ordered In0.75Ga0.25N (P3m1, #156)
functional: DFT (PBE)
mass density: 6.537 g/cm3
average nearest-neighbor distance: 2.095 Å
a-axis lattice constant: 3.486 Å
length of lattice vector c: 11.35 Å
shortest Ga–X distance (X any atom): 1.953 Å

ReNi4 (I4/m)
functional: DFT (PBEsol)
mass density: 12.62 g/cm3
average nearest-neighbor distance: 2.483 Å
a-axis lattice constant: 5.607 Å
length of lattice vector c: 3.522 Å
mean bond length between the Re site and its 12 nearest neighbours: 2.497 Å

ReSTe (P-3m1)
functional: PBE+D3(BJ)
mass density: 9.666 g/cm3
average nearest-neighbor distance: 2.500 Å
a-axis lattice constant: 3.212 Å
length of lattice vector c: 13.30 Å
mean bond length between the Re site and its 6 nearest neighbours: 2.573 Å

CuInHfTiO6 (R3, #146)
functional: DFT (PBE)
mass density: 6.855 g/cm3
average nearest-neighbor distance: 1.997 Å
a-axis lattice constant: 5.312 Å
length of lattice vector c: 14.89 Å
mean bond length between the In site and its 6 nearest neighbours: 2.224 Å

rock-salt NaF (Fm-3m), -1% uniaxial strain along [110]
functional: DFT (PBE)
mass density: 2.709 g/cm3
average nearest-neighbor distance: 2.340 Å
minimum first-shell coordination distance d_min of Na: 2.340 Å
maximum first-shell Na–neighbour separation r_max: 2.351 Å
average transverse strain: 0.242 %
experiment: unstrained NaF (Fm-3m): density = 2.79 g/cm³ (293 K)

CoPt (Pm-3m, #221)
functional: DFT (PBEsol)
mass density: 16.04 g/cm3
average nearest-neighbor distance: 2.575 Å
a-axis lattice constant: 2.974 Å
mean bond length between the Pt site and its 8 nearest neighbours: 2.575 Å
experiment: CoPt (phase not stated): density = 15.74 g/cm³ (annealed, partially ordered)

ordered K0.5Rb0.5H (P4/mmm, #123)
functional: DFT (PBEsol)
mass density: 2.620 g/cm3
average nearest-neighbor distance: 2.949 Å
a-axis lattice constant: 3.422 Å
length of lattice vector c: 6.852 Å
mean bond length between the K site and its 8 nearest neighbours: 2.933 Å

Pb3ZrHf2O9 (Cmmm, #65)
functional: r2SCAN meta-GGA
mass density: 9.501 g/cm3
average nearest-neighbor distance: 2.188 Å
a-axis lattice constant: 5.850 Å
b-axis length: 17.58 Å
length of lattice vector c: 4.126 Å
mean bond length between the Hf site and its 6 nearest neighbours: 2.061 Å

rock-salt YSb (Fm-3m)
functional: DFT (PBE)
mass density: 5.888 g/cm3
average nearest-neighbor distance: 3.097 Å
a-axis lattice constant: 6.194 Å
mean bond length between the Sb site and its 6 nearest neighbours: 3.097 Å
experiment: density = 5.97 g/cm³ (cubic), a = 6.163 Å (rock salt, powder XRD refinement)

PbSi (F-43m, #216)
functional: DFT (PBE)
mass density: 6.293 g/cm3
average nearest-neighbor distance: 2.722 Å
a-axis lattice constant: 6.286 Å
shortest Pb–X distance (X any atom): 2.722 Å

GeHgSTe (P4/mmm, #123)
functional: DFT (PBEsol)
mass density: 7.581 g/cm3
average nearest-neighbor distance: 2.833 Å
a-axis lattice constant: 4.006 Å
length of lattice vector c: 5.909 Å
mean bond length between the Ge site and its 6 nearest neighbours: 2.873 Å

Pb2FeNbO6 (Pmm2, #25), AFM, alternating (010) planes
functional: DFT (PBEsol)
mass density: 8.090 g/cm3
average nearest-neighbor distance: 1.982 Å
experiment: PbNb0.5Fe0.5O3 (alloy, rhombohedral perovskite, R3m): density = 8.47 g/cm³ (ceramic, 298 K, X-ray density, X-ray diffraction)

Mn2PtNi9 (P4/mmm, #123)
functional: DFT (PBE)
mass density: 9.864 g/cm3
average nearest-neighbor distance: 2.527 Å
a-axis lattice constant: 3.601 Å
length of lattice vector c: 10.81 Å
mean bond length between the Mn site and its 12 nearest neighbours: 2.534 Å

LaCrO3 (lanthanum chromite) (Pnma, #62), AFM, alternating (001) planes
functional: DFT (PBE)
mass density: 6.643 g/cm3
average nearest-neighbor distance: 2.073 Å
experiment: LaCrO3 (Pnma): density = 6.77 g/cm³ (298 K, theoretical density from lattice constants)

LiAgO (I4/mmm, #139), initial space group I4/mmm
functional: DFT (PBE)
mass density: 5.290 g/cm3
average nearest-neighbor distance: 1.999 Å
a-axis lattice constant: 9.279 Å
length of lattice vector c: 3.815 Å
shortest Ag–X distance (X any atom): 2.108 Å

W6CoPt (P4/mmm, #123)
functional: DFT (PBEsol)
mass density: 18.96 g/cm3
average nearest-neighbor distance: 2.725 Å
a-axis lattice constant: 3.923 Å
length of lattice vector c: 7.722 Å
mean bond length between the Co site and its 12 nearest neighbours: 2.730 Å